Calculated properties

crystal  symmetry  system  functional  remark  average volume per atom [Å³/atom]  experiment
PdSbAs  Pmn21, orthorhombic  +1.6% (001) biaxial strain  HISS  -  21.2  -
Cs2SeF2Br4  I4/mmm  -  DFT (LDA)  -  28.8  -
Ta3Si2  P4/mbm, tetragonal  -  PET-OMat-S (machine-learned potential)  -  15.9  -
PdSe2Br6  P-1, triclinic  pressurized to 1 GPa  rVV10  -  28.8  -
Cd2MnS3  P63mc, hexagonal  -  r2SCAN+rVV10  not the ground state  24.0  -
ordered GaSe0.75S0.25  P63mc, hexagonal  -2.4% (0001) biaxial strain  HSE06+D3(BJ)  -  22.1  -
LaZnGe2Si  I4mm, tetragonal  -  DFT-PBEsol  -  19.6  -
AuBiIn  F-43m  -  PET-OMat-S (machine-learned potential)  -  27.4  -
In7Sn2  P-31m, trigonal  -  r2SCAN+SOC  -  26.5  -
I8BrCl3  P1, triclinic  -  rVV10  -  39.0  -
Sr6Te5Se  C2/m, monoclinic  -  DFT (r2SCAN)  -  36.5  -
Zr3Si3N8  R-3m, rhombohedral  -  PBE0  -  10.8  -
Pb2As2STe4  R3m, rhombohedral  -  r2SCAN+rVV10  -  29.7  -
LaCoIn5  P4/mmm, tetragonal  -  MS1  -  23.2  -
Li2Ta2SeS3  P3m1  +0.75% uniaxial strain along [1-100]  DFT (r2SCAN)  -  16.3  -
Al2GaSbAs2  P1, triclinic  -  MACE-MPA-0 (machine-learned potential)  -  25.4  -
BaZnO2  R-3m, rhombohedral  -  SevenNet-l3i5 (machine-learned potential)  -  23.2  BaZnO2 (P3121): volume = 17.00 Å³/atom (diffraction)
BaMnNiSb2  F222, orthorhombic  -  DFT-PBEsol  -  23.2  -
RbC2O2  C2/m, monoclinic  -  DFT-PBEsol  -  16.7  -
Ba4PoTe3  Pm-3m  +1.6% biaxial strain in the (001) plane  PET-MAD-S 1.6 (machine-learned potential)  -  45.4  -
SnPbSi4C2Ge4  Cm, monoclinic  -  SevenNet-0 (machine-learned potential)  -  20.6  -
zinc-blende InN  -  -  optPBE-vdW  -  16.3  InN (P63mc): volume = 15.39 Å³/atom (diffraction)
CaZn3Al4  P4/mmm, tetragonal  -  r2SCAN+SOC  -  18.4  -
1T-HfS2  P-3m1, trigonal  uniaxial strain ε = +1.5% along [11-20]  PET-OMat-S+D3(BJ) (machine-learned potential)  -  21.7  -
Cu2GeS3  Cmc21, orthorhombic  -  DFT-PBEsol  -  17.9  -
Ba2PtCuN  P4/mmm, tetragonal  -  HSEsol  -  24.4  -
La3CdAl3Ge2  P-62m, hexagonal  -  PET-MAD-S 1.6 (machine-learned potential)  -  23.9  -
HfAuZn2  F-43m, cubic  -  SCAN  -  16.2  -
CsNaMgO2  C2/c, monoclinic  -  DFT (r2SCAN)  -  16.7  -
Ca2Rh2Hg  Immm  -  r2SCAN+SOC  -  21.4  -
Ga5PAsSb3  R3m, rhombohedral  -  HSE12+SOC  -  25.8  -
Cd6MgTe7  R3m, rhombohedral  -  DFT (r2SCAN)  -  35.1  -